DFT results

We ran DFT (PBEsol) on MnCaSi [#129] and found that its electronic density of states near the Fermi level (within about 0.4 eV) is 0.716 states/eV per atom, its spin polarization P close to the Fermi level is -15.19 % and its maximum local spin moment is 1.904 μ_B. When it is measured, the ordered moment is 3.3 μB (for Mn, roughly, by neutron diffraction).

When B incorporated on the C sublattice (site 5 of 5) in Ge3Si5C5Sn3 [#6] (doped with 20% boron) is calculated with rev-vdW-DF2, the electronic density of states near the Fermi level (within about 0.4 eV) is 0.118 states/eV per atom.

We ran GFN1-xTB (tight binding) on SnCSi6 [#160] and found that its electronic density of states near the Fermi level (within about 0.4 eV) is 0.350 states/eV per atom.

We ran vdW-DF-C09 on AuPd [#166] (+0.8% biaxial strain in the (0001) plane ({111} of the parent cubic lattice)) (remark: doubtful) and found that its electronic density of states near the Fermi level (within about 0.4 eV) is 0.638 states/eV per atom.

When a neutral N vacancy in NbHfCN [#123] ((001) biaxial strain ε = +1.5% (indexed on the ordered crystal's axes), 32 atoms per cell) is calculated with DFT (PBEsol), the electronic density of states near the Fermi level (within about 0.4 eV) is 0.360 states/eV per atom.

We ran DFT-LDA on P incorporated on the Te sublattice in a sheet of cupric telluride (doped with 25% phosphorus) (remark: doubtful) and found that its electronic density of states near the Fermi level (within about 0.4 eV) is 0.343 states/eV per atom.

We ran r2SCAN meta-GGA on Cu incorporated on the Ni sublattice (site 1 of 2) in Ni4CoSi10 [#71] (doped with 12.5% copper) and found that its electronic density of states near the Fermi level (within about 0.4 eV) is 0.221 states/eV per atom.

When Re incorporated on the Ta sublattice in TaHf3Se7Te [#156] (substitution level 1/4) is calculated with PW91, the electronic density of states near the Fermi level (within about 0.4 eV) is 0.222 states/eV per atom.